Simulation summary

formula & space group & system & theory & remark & top optical phonon [cm-1] & experiment \\
\hline
MoSeTe & - & ultrathin sheet, +1% equibiaxial in-plane strain & Stillinger-Weber (force field) & without LO-TO splitting & 379 & - \\
AuCuInBi & #156 & - & PET-OMat-S (machine-learned potential) & without LO-TO splitting & 186 & - \\
CaCl2-type CaBr2 & Pnnm & +2.4% biaxial strain in the (100) plane, other dimensions held & vdW-DF-cx & without LO-TO splitting & 201 & - \\
HfSSe & #10 & (100) in-plane biaxial strain of +2.25%, no out-of-plane cell relaxation & PBE+D3(BJ) & without LO-TO splitting & 301 & - \\
zinc-blende ZnS & F-43m & at 6 GPa & PBE & without LO-TO splitting & 298 & ZnS (F-43m) at ambient pressure: highest zone-centre phonon = 277 cm⁻¹ (Raman scattering at room temperature) \\
V4GaTe8 & F-43m & - & SevenNet-0 (machine-learned potential) & without LO-TO splitting & 209 & - \\
fcc LaH$_{3}$ & - & +1% [110] uniaxial strain & PBE & without LO-TO splitting & 939 & - \\
ScNaSn & #216 & - & PBEsol & without LO-TO splitting & 259 & - \\